DFT results

Mg2CdZn2S5 (I-4m2) / HSE06 / calculated bandgap 3.5 eV
TaNb6 (I4/mmm) / optB88-vdW / calculated bandgap 0.0 eV
GeSi7 (Cm), +1.6% biaxial strain in the (010) plane / HSE06@PBE / calculated bandgap 1.0 eV
Hf2PdAs4 (P-4m2), [110]–[001] shear strain: +0.75% / GGA-PBEsol / calculated bandgap 0.0 eV
C8H12 (C2/c), at a pressure of 6 GPa / non-SCC DFTB+LJ (tight binding) / calculated bandgap 10.5 eV
NaCaTlSi (F-43m) / HSE06 / calculated bandgap 0.3 eV
dolomite CaMgC2O6 (R-3), -0.8% uniaxial strain along [11-20] / HSE06 / calculated bandgap 7.2 eV
InB4NP4 (R3m), on the lattice of GaB4NP4 / SCAN+rVV10 / calculated bandgap 0.0 eV
V5Te2 (I4/mmm) / HSE06+D3(BJ) / calculated bandgap 0.0 eV
delta-tungsten mononitride, [0001] axis strained uniaxially by +3% / GGA-PBEsol / calculated bandgap 0.0 eV
Ba2IrO4 (I4/mmm), +2% biaxial strain parallel to (001) / HSE06 / calculated bandgap 0.0 eV [observed: Ba2IrO4 (I4/mmm): band gap = 0.11 eV (film, 295 K, optical absorption edge)]
Al4Ti3O12 (R-3) / HSE06 / calculated bandgap 4.3 eV
CdHg3S2Te2 (R3m), +2% uniaxial strain along [1-100], other dimensions held / vdW-DF-C09 / calculated bandgap 0.0 eV
FeCo3Au3 (Cm) / r²SCAN / calculated bandgap 0.0 eV
Hf2NbMo3 (R-3m), -1% biaxial strain parallel to (0001) / HSE06 / calculated bandgap 0.0 eV
MgSiB4 (Cmmm) / optB88-vdW / calculated bandgap 0.0 eV
Sc2IrNi2Pt (C2/c), [001]–[010] shear strain: +2.25% / vdW-DF2 / calculated bandgap 0.0 eV
CoNi5S8 (F-43m) / r²SCAN / calculated bandgap 0.0 eV
Pt2Pd5 (C2/m), +2% biaxial strain in the (001) plane, other dimensions held / r²SCAN / calculated bandgap 0.0 eV
SnPbGe4Si10 (Amm2), -0.75% biaxial strain parallel to (010) / r2SCANh / calculated bandgap 1.0 eV
α-carbon tetrafluoride, at a pressure of 0.5 GPa / rVV10 / calculated bandgap 9.1 eV
WMo3 (P2/m) / BLYP / calculated bandgap 0.0 eV
WCo3 (R-3m) / v2-sregTM / calculated bandgap 0.0 eV
KCu4S3 (P4/mmm), -1% biaxial strain in the (001) plane / HSE06 / calculated bandgap 0.0 eV [observed: unstrained KCu4S3 (P4/mmm): band gap = 0 eV (metallic, no gap)]
TaSb2PO10 (Fmmm), at a pressure of 8 GPa / LDA / calculated bandgap 1.4 eV
YLuIn2O6 (P-3m1) / CAM-B3LYP / calculated bandgap 6.5 eV
Hf6Sb2As (P-62m) / HSE06 / calculated bandgap 0.0 eV
HfZrCN (P4mm) / GGA-PBEsol / calculated bandgap 0.0 eV
NaAlTe2 (I-42d), at the lattice parameters of AgAlTe2 / LDA / calculated bandgap 2.7 eV
CuNCO (P21/m), +1.5% biaxial strain parallel to (001) / TPSSh / calculated bandgap 4.0 eV
PbCd4Se5 (I4/mmm) / HSE06 / calculated bandgap 0.0 eV
AlBiTe (Pnma) / TASK / calculated bandgap 1.6 eV